DFT results

SnSi6Ge7 (R3m) | PET-MAD-S 1.6 (machine-learned potential) | cell volume per atom: 22.4 Å^3/atom
MoTa2 (No. 69) | GGA-PBEsol | cell volume per atom: 16.8 Å^3/atom
TiMoTe4 (P-6m2), +3% biaxial strain in the (0001) plane | rev-vdW-DF2 | cell volume per atom: 27.4 Å^3/atom
Hf3Si3N8 (No. 44), P = 8 GPa | r²SCAN | cell volume per atom: 10.7 Å^3/atom
cubic PbCsBr3 | SevenNet-0 (machine-learned potential) | cell volume per atom: 43.4 Å^3/atom [measured: volume 40.45 Å³/atom (diffraction)]
211 MAX phase AlCr2C, P = 3 GPa | LDA | cell volume per atom: 10.4 Å^3/atom
NiPdPt2Si4 (No. 6) | GGA-PBE | cell volume per atom: 14.5 Å^3/atom
CuAl2 (No. 139), ε_[100] = -2%, uniaxial | GGA-PBE | cell volume per atom: 14.6 Å^3/atom [measured: unstrained CuAl2 (I4/mcm): volume 14.96 Å³/atom (diffraction)]
Ga2BAs3 (P3m1), at 1 GPa | SevenNet-0 (machine-learned potential) | cell volume per atom: 19.7 Å^3/atom
ZrSnPb2O6 (No. 123), P = 12 GPa | GGA-PBE | cell volume per atom: 13.6 Å^3/atom
Ti2MoN3 (No. 164) | SCAN | cell volume per atom: 9.7 Å^3/atom
ScH2F (No. 123) | PET-MAD-S 1.6 (machine-learned potential) | cell volume per atom: 15.3 Å^3/atom
NbVLi2O6 (No. 38) | SevenNet-0 (machine-learned potential) | cell volume per atom: 13.8 Å^3/atom
wurtzite AlP (No. 186) | vdW-DF-C09 | cell volume per atom: 20.9 Å^3/atom
AlCuAg (No. 156), P = 3 GPa | GGA-PBEsol | cell volume per atom: 14.2 Å^3/atom
RbCsFCl (No. 99), ε_[110] = +0.5%, uniaxial | vdW-DF-cx | cell volume per atom: 33.7 Å^3/atom